Calculated properties

Task: estimate the r2SCAN result for Al4CeGa2Ir (space group P4/mmm, no. 123).
Answer: a 4.221 Å, c-axis lattice parameter 8.201 Å, density ρ 6.590 g/cm3, mean nearest-neighbour distance 2.567 Å, shortest Ce nearest-neighbour distance 3.212 Å and d_max from Ce to its first coordination shell 3.453 Å

Q: What does vdW-DF2 give for Sb2ZnZr6 (space group P-62m, no. 189)?
A: The V/N is 23 Å³ per atom.

Task: estimate the r2SCAN result for O8W3Zn3 (space group R-3m, no. 166).
Answer: computed bandgap 0.0 eV

Task: estimate the r²SCAN+D3(BJ) result for AgC4N3 (space group Ima2, no. 46) (remark: doubtful).
Answer: electron effective mass 3.51 mₑ

Task: estimate the HSE06 result for Tl2Cu2TiSe4 (space group C2/m) (remark: doubtful: it includes the strain energy of another functional's geometry).
Answer: formation energy from the elements -0.7 eV atom⁻¹

Q: What does r²SCAN+D3(BJ) give for C4H10F4GeS2 (space group P2_1/c, no. 14) (at p = 6 GPa)?
A: The V/N is 8 Å³ per atom.
Measurements on C4H10F4GeS2 (P21/c) at ambient pressure find a volume of 10.28 Å³/atom (120 K, diffraction).

Q: What does LDA give for vacancy-ordered double perovskite Br6Rb2Te?
A: The V/N is 32 Å³ per atom.

Q: What does r2SCAN give for AgCu2GaTe4 (space group Amm2)?
A: The density ρ is 6.141 g/cm3 and the mean nearest-neighbour distance is 2.566 Å.

Task: estimate the SOGGA11 result for F6NaRuTl (space group F-43m, no. 216) (remark: doubtful: it includes the strain energy of another functional's geometry).
Answer: formation energy from the elements -1.8 eV atom⁻¹

Q: What does HSE06+BSE give for KAlSiO4 (space group I-4)?
A: The E_b^exc of the direct-exciton ground state is 1.114 eV, the optical reflectance for 589 nm light is 5.337 % and the refractive index n (λ = 589 nm) is 1.601.
In experiments on KAlSiO4 (kaliophilite), the refractive index is 1.532 (at 589 nm).

Q: What does r2SCAN give for AuCu3S2 (space group R32, no. 155) (+4.5% strain along the [0001] axis, no transverse cell relaxation)?
A: The hole eff. mass (directional harmonic avg.) is 1.912 mₑ, the ΔE vs. the undeformed cell is 5.789 meV per atom and the uniaxial tensile stress (negative in compression) is 2.123 GPa.

Q: What does r2SCAN give for GePb4S5 (space group I4, no. 79)?
A: The computed bandgap is 0.9 eV.

Q: What does LAK give for Ni (space group Pm-3n, no. 223)?
A: The net spin moment is 0.8 Bohr magnetons per atom.
Measurements on Ni (fcc, Fm-3m) find a saturation moment per atom of 0.606 μB (0 K).

Q: What does r²SCAN+D3(BJ) give for N (space group Immm, no. 71) (at p = 3 GPa)?
A: The onset of the high-absorption region (α ≥ 10/μm) is 7.909 eV, the optical reflectance for 589 nm light is 4.605 %, the refractive index n (λ = 589 nm) is 1.546, the Im(ñ) at 589 nm is 0.000, the refractive index n (λ = 193 nm) is 1.759 and the Im(ñ) at 193 nm is 0.000.
Experimentally, N2 (solid) at ambient pressure has a refractive index of 1.22 (4 K).

Task: estimate the r2SCAN result for AsCd2Sb3Sn2 (space group C2, no. 5).
Answer: V/N 33 Å³ per atom

Task: estimate the LDA result for Cr2N (space group P4_2/mnm, no. 136).
Answer: average DOS within approximately ±0.2 eV of the Fermi level 1.227 states/eV per atom

Q: What does PBEsol give for Li3NpSe4 (space group Fmmm, no. 69)?
A: The average DOS within approximately ±0.4 eV of the Fermi level is 0.649 states/eV per atom, the near-E_F spin polarization is 96.61 %, the VRH shear modulus G is 21.85 GPa, the Young's modulus (Voigt–Reuss–Hill average) is 55.94 GPa, the Poisson's ratio (Voigt–Reuss–Hill average) is 0.280 and the polycrystalline longitudinal sound velocity is 3.513 km s⁻¹.

Q: What does SCAN give for Ge2HfN8Si3 (space group Pm, no. 6) (remark: doubtful)?
A: The hole eff. mass (directional harmonic avg.) is 1.425 mₑ.

Q: What does rev-vdW-DF2 give for H4Si (space group C2/c, no. 15) (remark: doubtful: two programs disagree under rev-vdW-DF2)?
A: The V/N is 13 Å³ per atom.

Task: estimate the PBEsol result for Bi3Sc4Se (space group Cmmm, no. 65) (at p = 3 GPa).
Answer: computed bandgap 0.0 eV

Q: What does PET-OMat-S+D3(BJ) (machine-learned potential) give for Cd2GeP4Sn (space group P1, no. 1)?
A: The v_t (polycrystal) is 2.472 km s⁻¹ and the θ_D from the mean sound velocity is 285.8 K.

Q: What does HSE06 give for MgTiZn (space group P4/nmm)?
A: The V/N is 18 Å³ per atom.

Q: What does vdW-DF-C09 give for Al3As7Ga4 (space group R3, no. 146) (at p = 4 GPa) (remark: doubtful: the result may owe much to the strain of another method's geometry)?
A: The computed bandgap is 1.5 eV.

Q: What does GLLB-SC give for Ge2In2O7 (space group Fd-3m, no. 227) (ε_biax = +1.5% in the (111) plane)?
A: The electron effective mass is 0.25 mₑ.